Calculated properties

* Nb2RhCo2 (#127), neutral Co-site vacancy (V_{Co}), supercell size: 30 atoms: DFT-r2SCAN density of states within about 0.4 eV of the Fermi level 0.856 states/eV per atom
* NbNi3 (#166), (0001) slab, 12.8-Å-thick slab: DFT-HSE06 calculated band gap 0.0 eV
* 1T-PdSe2 (#164), (11-20) slab, 9.4-Å-thick slab: DFT-PBEsol work function 4.7 eV [observed: PdSe2 (puckered pentagonal layered, Pbca): work function = 4.88 eV (film, 20 layers, Kelvin probe force microscopy)]
* MgAuIn, (110) surface slab, ca. 9 Å thick, outermost gold exchanged for mercury: vdW-DF3-opt1 density of states within about 0.2 eV of the Fermi level 0.461 states/eV per atom
* Sc2ZrAl5 (#139), neutral interstitial Zr (Zr_{i}), 32-atom cell, μi = μi(pure element): MS-B86bl (remark: doubtful: it includes the strain energy of another functional's geometry) formation energy 2.7 eV
* Ni3P (#63), (001) slab, 16.4-Å-thick slab: DFT (LDA) calculated band gap 0.0 eV [observed: bulk Ni3P (I-4): band gap = 0 eV (a metal, no gap)]
* Ca4IrO6 (#167), Ga replacing Ir (Ga_{Ir}), 1 out of 4: DFT-r2SCAN net spin moment of the cell 4 μB, largest spin moment on one atom 0.716 μB
* SnSb2Te4 (#166), Nb replacing Sn (Nb_{Sn}), 1 out of 4: r²SCAN+rVV10 net spin moment of the cell 3 μB, largest spin moment on one atom 2.100 μB
* Sc5SeS5 (P-1), Hf substituting for Sc (site 2 of 3), 1 in 15: PET-MAD-S 1.6 (machine-learned potential) substitution energy 1.4 eV
* WMoSn (I4/mmm), neutral Sn vacancy, 30-atom cell: DFT-HSE06 density of states within about 0.4 eV of the Fermi level 0.366 states/eV per atom
* Sc5ZrRh6 (#65), (010) slab, 20.2-Å-thick slab: PET-OMAD-S (machine-learned potential) surface energy 1.6 J/m2
* Mg2CdZn2S5 (#119), (100) slab, 3.9-Å-thick slab: DFT-PBEsol surface energy 0.5 J/m2